DFT results

Calculations on rock-salt LiCl [Fm-3m] with DFT-r2SCAN yield a cell volume per atom of 16.5 Å^3/atom. When LiCl (Fm-3m) is measured, the volume is 17.00 Å³/atom (diffraction).